First-principles data

[PBEsol] scheelite-type SmAsO₄: net moment = 0.8 μB/atom
[PBE+U] orthorhombic PbV₃O₈ (Cmmm): net moment = 0.2 μB/atom
[PBE] bcc Fe (Im3̄m), under an applied pressure of 2 GPa: net moment = 2.2 μB/atom; vs lab value: Fe (bcc, Im-3m) at ambient pressure: saturation moment per atom = 2.2 μB
[PW91] tetragonal FePd₆In (P4/mmm), fixed FePd₆Au cell: net moment = 0.5 μB/atom
[PBE] tetragonal Co₂FeAl (P4/mmm): net moment = 1.3 μB/atom; vs lab value: Co2FeAl (L2_1, Fm-3m): saturation moment per atom = 1.32 μB (4 K)
[PBEsol] Fe3Cu3Sn2 (P-6m2): net moment = 0.9 μB/atom
[HSE06] orthorhombic MnS₂ (Pnnm), +1.5% strain applied along the [100] axis: net moment = 0.0 μB/atom
[PBE] B2 FeCo (Pm-3m): net moment = 2.2 μB/atom; vs lab value: saturation moment per atom = 2.42 μB (ordered alloy)
[r²SCAN] cubic Ni₄MnGeO₈ (F4̄3m): net moment = 0.8 μB/atom
[LDA (VWN)] trigonal ZrCrN₂ (P3̄m1) (remark: not the ground state): net moment = 0.6 μB/atom
[LDA] cubic FeO (Fm3̄m), +1.5% strain applied along the [111] axis: net moment = 2.0 μB/atom
[PBE] hexagonal HfFe₆Ge₆ (P6/mmm): net moment = 0.8 μB/atom
[PBE] Lu2CoGa3 (P63/mmc): net moment = 0.0 μB/atom
[PBE+U] cubic NaMn₇O₁₂ (Im3̄): net moment = 1.3 μB/atom
[r²SCAN] LuVCd (I4mm) (remark: not the ground state): net moment = 1.2 μB/atom
[PBEsol] trigonal MnCoNi (P3m1), -1.5% isotropic strain within the (0001) plane (remark: doubtful): net moment = 0.2 μB/atom
[PBEsol] tetragonal VFe₂Co (P4/mmm), +1.5% strain applied along the [100] axis (remark: doubtful): net moment = 1.1 μB/atom
[PBEsol] antiperovskite Fe₃PdN: net moment = 1.6 μB/atom
[PBE+U] hexagonal Eu₁₀RuHg₃ (P6₃/mmc): net moment = 5.4 μB/atom
[PBE] trigonal Fe₁₀Si₆C (P3̄1m): net moment = 0.8 μB/atom
[WC] cubic NbCo₂Ge (Fm3̄m), under an applied pressure of 8 GPa: net moment = 0.4 μB/atom
[r²SCAN] rhombohedral CdCu₃SnSiO₈ (R3m): net moment = 0.2 μB/atom
[revPBE] cubic Ti₆GaPb (Pm3̄): net moment = 0.0 μB/atom
[rev-vdW-DF2] tetragonal CaFeCO₂ (P4/mmm): net moment = 0.3 μB/atom
[r²SCAN] Sr3NiNb2O9 (P-3m1): net moment = 0.1 μB/atom
[PBEsol] TiVO4 (P21/m), -3% uniaxial strain along [010]: net moment = 0.2 μB/atom
[PBE] antiperovskite Fe3RhN (Pm-3m): net moment = 1.8 μB/atom; vs lab value: saturation moment per atom = 1.66 μB (powder, saturation magnetisation)
[LDA] monoclinic Fe₂CoPt (P2/m): net moment = 1.8 μB/atom
[PBE] tetragonal BaCaVO₄ (I4mm): net moment = 0.1 μB/atom
[PBEsol] trigonal Mo₂ReS₆ (P3m1), under an applied pressure of 2 GPa (remark: doubtful): net moment = 0.0 μB/atom
[PBE+U] monoclinic NaInV₂O₆ (C2/c): net moment = 0.0 μB/atom
[LDA] monoclinic ZrVSe₄ (Pc), +0.8% isotropic strain within the (001) plane: net moment = 0.2 μB/atom